First-principles data

Formula	Symmetry	expt.	Theory	Result
V12MnAl3	Pmmm	-	r²SCAN	ΔHf -0.16 eV/atom
monoclinic C14H21NO	P21	-	HSE	calculated minimum vertical gap between the valence and conduction bands 3.82 eV; bandgap calculated with spin–orbit coupling (SOC) 3.82 eV
orthorhombic Ba3Au4In4	Immm	-	r²SCAN	unscreened free-electron (Drude) plasma energy 3.38 eV; smallest principal Drude plasma energy ħω_p 3.30 eV; lowest bulk plasmon energy 10.23 eV; localized surface plasmon resonance quality factor −ε1/ε2 at 633 nm 0.06; αs (opaque sample) 41 %; visible light transmittance of a 10 nm film 27 %
Fe3Ni12Al	P4/mmm	-	r²SCAN	plasma frequency 5.07 eV; RMS Fermi velocity 4.57 ×10⁵ m/s; resistivity–mean free path product (ρλ) 11.2 ×10⁻¹⁶ Ω m²; plasma frequency along the direction where it is lowest 4.69 eV; maximum Drude plasma frequency 5.26 eV; resistivity × MFP along the best axis 10.3 ×10⁻¹⁶ Ω m²
monoclinic CsTaCl6	C2/c	-	r²SCAN+rVV10	splitting of the top two valence bands 0.00 eV
SrCrF5	P212121	-	r²SCAN+U	bulk elastic modulus 38 GPa
C28H28O2P2	P-1	-	r²SCAN+rVV10	principal EFG component Vzz at the P site -1.74 ×10²¹ V/m²; P-site field-gradient asymmetry parameter 0.44; principal EFG component Vzz at the O site 8.39 ×10²¹ V/m²; O-site field-gradient asymmetry parameter 0.09; O quadrupolar coupling constant CQ (absolute value) 5.19 MHz; highest nuclear quadrupole resonance frequency of oxygen 1.56 MHz
monoclinic C11H11FO2	P21	-	r²SCAN+rVV10	number of electrons in occupied 2p states per F atom 5.3; occupied F 2p band center relative to the valence band maximum -6.02 eV
tetragonal LaPdGeSi2	I4mm	-	r²SCAN	volume-normalized absorption cross section of a small nanosphere in water (400–700 nm) 12 μm²/μm³; volume-normalized absorption cross section of a small nanosphere in water (700–1350 nm) 4.6 μm²/μm³
Ba2Mg4In3Sn	P-4m2	-	r²SCAN	real part of the dielectric function at 633 nm -1.1; imaginary part of the dielectric function at 633 nm 16
C12H10Cu2N4O8	P21/c	volume = 10.39 Å³/atom (293 K, diffraction)	r²SCAN+rVV10	atomic volume 9.6 A^3/atom
tetragonal LaFeNiSi2	I-4m2	-	r²SCAN	ΔHf -0.64 eV/atom
cubic ZrPdZn2	F-43m	-	r²SCAN	volume-normalized absorption cross section of a small nanosphere in water (400–700 nm) 16 μm²/μm³; volume-normalized absorption cross section of a small nanosphere in water (700–1350 nm) 4.6 μm²/μm³
hexagonal Tm5In3	P63/mcm	-	r²SCAN	plasma frequency 1.87 eV; RMS Fermi velocity 1.76 ×10⁵ m/s; resistivity–mean free path product (ρλ) 28.8 ×10⁻¹⁶ Ω m²; plasma frequency along the direction where it is lowest 1.82 eV; maximum Drude plasma frequency 1.97 eV; resistivity × MFP along the best axis 25.1 ×10⁻¹⁶ Ω m²
rhombohedral SrCd3Cl8	R-3m	-	r²SCAN with spin–orbit coupling	spin splitting ΔEVB 0.00 meV; α (VB spin splitting) 0.00 eV Å; conduction-band spin splitting Δc 0.00 meV; conduction-band spin-splitting coefficient α 0.00 eV Å
tetragonal Sr4LaIn5	P4/mmm	-	r²SCAN	R(450 nm) 60 %; R(550 nm) 59 %; R(633 nm) 64 %; R(650 nm) 64 %
hexagonal Mg6ZnIn	P-6m2	-	r²SCAN	ΔHf -0.06 eV/atom
Ti4MoRu3	P4/mmm	-	r²SCAN	(ρλ)_max (worst transport axis) 19.4 ×10⁻¹⁶ Ω m²
C8H12I2N4Se2	P-1	-	r²SCAN+rVV10	convex hull distance ΔE_hull 210 meV per atom; cohesive energy 4.27 eV/atom; theoretical density 2.58 g cm⁻³; formation energy with SOC -0.080 eV/atom
monoclinic ZrSnGe2O7	C2	-	r²SCAN	electron effective mass at 3° from c* 1.4 m₀; conduction-band effective mass at 3° from the a axis 2.0 m₀; electron effective mass along the b axis 3.2 m₀
rhombohedral FeAl	R-3m	-	r²SCAN with spin–orbit coupling	magnetocrystalline anisotropy constant 0.30 MJ/m³; magnetocrystalline anisotropy energy 0.049 meV per magnetic atom; μ₀H_a 0.72 T; hardness parameter κ 0.59; theoretical limit of the magnetic energy product (BH)_max 211 kJ/m³; spin-only saturation magnetization μ₀M_s 1.03 T
trigonal PbCrOsO6	P312	-	r²SCAN	CBM effective mass 1.00 m₀
orthorhombic ordered LaSb0.25As0.75	Pmmm	-	r²SCAN+rVV10	R(450 nm) 35 %; R(550 nm) 32 %; R(633 nm) 34 %; R(650 nm) 34 %
monoclinic V8Al3	C2/m	-	r²SCAN	maximum spin moment within an atomic sphere 0.82 μB
La2Mg12Ag5	R-3m	-	r²SCAN	La 5d PDOS at EF (states/eV/La atom) 1.73; La 4f PDOS at EF (states/eV/La atom) 0.13; Ag 4d PDOS at EF (states/eV/Ag atom) 0.034
triclinic C14H15N3OS2	P-1	-	HSE	calculated electronic band gap 3.74 eV
TaCrB3	Cmcm	-	r²SCAN	net magnetic moment μ 0.00 Bohr magnetons per atom
trigonal Cs3Bi2I3Cl6	P-3m1	-	r²SCAN+rVV10	principal EFG component Vzz at the Bi site -6.63 ×10²¹ V/m²; Bi-site field-gradient asymmetry parameter 0.00; Bi quadrupolar coupling constant CQ (absolute value) 67.6 MHz; highest nuclear quadrupole resonance frequency of bismuth 11.3 MHz; principal EFG component Vzz at the I site 36.2 ×10²¹ V/m²; I-site field-gradient asymmetry parameter 0.11
LiAlAs2O7	C2	-	r²SCAN	slope of Eg versus pressure 47.6 meV/GPa; calculated change in band gap per unit volumetric strain -5.69 eV; calculated derivative of the smallest direct gap with respect to ln V -5.06 eV; B 120 GPa
Mg2RhPt	Fm-3m	-	r²SCAN	ΔHf -0.74 eV/atom
C13H8ClF2NO	P-1	-	r²SCAN+rVV10	principal EFG component Vzz at the O site -15.1 ×10²¹ V/m²; O-site field-gradient asymmetry parameter 0.34; O quadrupolar coupling constant CQ (absolute value) 9.34 MHz; highest nuclear quadrupole resonance frequency of oxygen 2.74 MHz; principal EFG component Vzz at the N site -6.94 ×10²¹ V/m²; N-site field-gradient asymmetry parameter 0.36
C16H10N4O8Zn2	P21/c	-	r²SCAN	r²SCAN energy gap without spin-orbit interaction 2.40 eV